First-principles data

GaPTa in P-62m, +1.5% uniaxial strain along [0001] / DFT-PBEsol / unit-cell edge length a: 6.884 angstrom / lattice parameter c: 3.395 angstrom / theoretical density: 10.07 g/cm³ / mean nearest-neighbour distance: 2.580 angstrom / minimum first-shell distance around P: 2.517 angstrom / d_max from P to its first coordination shell: 2.718 angstrom
InN4Sc3 in Pm-3m / RPBE / ΔH_f: -1.12 eV atom⁻¹
BaFe2ZrO6 in R3 / SCAN / largest on-site spin moment: 3.964 μ_B
AlN3ScY in P3m1 / DFT-PBE / compression modulus: 190 GPa
beta-AlGaO3 in C2/m / DFT-PBE / electron effective mass: 0.31 m_0
N8Nb5Ta3 in P3m1, +1.5% uniaxial strain along [0001] / DFT (r2SCAN) / unit-cell edge length a: 2.941 angstrom / lattice parameter c: 23.40 angstrom / theoretical density: 10.61 g/cm³ / mean nearest-neighbour distance: 2.237 angstrom / minimum first-shell distance around N: 2.232 angstrom / d_max from N to its first coordination shell: 2.250 angstrom
LiNa3Nb4O12 in C2, +1.5% biaxial strain in the (001) plane, other dimensions held / DFT (r2SCAN) / mean nearest-neighbour distance: 1.981 angstrom / minimum first-shell distance around O: 1.876 angstrom / d_max from O to its first coordination shell: 2.286 angstrom
sinoite (N2OSi2), -1% uniaxial strain along [100] / PBE+D3(BJ) / theoretical VBM–CBM gap: 5.01 eV
O3P2 in Fd-3m / rev-vdW-DF2 / electron effective mass: 2.95 m_0
ReS4Sn in P-6m2 / PBE+D3(BJ) / ΔH_f: -0.26 eV atom⁻¹
CdMgSSe in Pmm2 / DFT-PBE / theoretical VBM–CBM gap: 1.69 eV
Co4Ni3Si4Ti in Pm / DFT-PBE / mean atomic volume: 11.3 A^3/atom
Pb2BiTaO6 in P4/mmm / DFT-PBE / density of states within about 0.2 eV of the Fermi energy: 0.174 states/eV per atom
Ba2CoMnO6 in P4/mmm / PBE+U / density of states within about 0.2 eV of the Fermi energy: 0.621 states/eV per atom / DOS spin polarization near E_F: -44.38 % / largest on-site spin moment: 3.139 μ_B
Ba4SrV5O14 in P-3m1 / DFT (r2SCAN) / largest on-site spin moment: 2.240 μ_B
Mg3Se4Zn in Cmmm / DFT-PBE (remark: doubtful) / lowest zone-centre optic mode frequency (negative when imaginary): -80.85 cm-1
In2STe in Ima2, +1% uniaxial strain along [100] / DFT-PBEsol / strain energy per atom: 0.494 meV/atom / uniaxial stress (+ tensile, − compressive): 0.591 GPa
BrCoNiP in P3m1 / PET-OMat-S (machine-learned potential) / ΔH_f: 0.02 eV atom⁻¹
Ge3Pd3PtSi in Pm, -2% biaxial strain in the (001) plane / DFT-PBE / unit-cell edge length a: 5.674 angstrom / unit-cell parameter b: 3.531 angstrom / lattice parameter c: 6.386 angstrom / theoretical density: 9.868 g/cm³ / mean nearest-neighbour distance: 2.487 angstrom / minimum first-shell distance around Ge: 2.510 angstrom
Nb2O5Rb in Cmmm / DFT (r2SCAN) / ΔH_f: -2.76 eV atom⁻¹
CaCu5 in P6/mmm / DFT-PBE / compression modulus: 91 GPa
AlB5N6 in Cm / PBE+D3 / theoretical VBM–CBM gap: 4.61 eV
MgSn3 in P63/mmc / PET-OMAD-S (machine-learned potential) / ΔH_f: -0.07 eV atom⁻¹
γ-BeLi2O4Si, -1.5% biaxial strain in the (001) plane / DFT-PBEsol / mean atomic volume: 8.9 A^3/atom [lab value: unstrained BeLi2O4Si (Pc): volume 8.88 Å³/atom (diffraction)]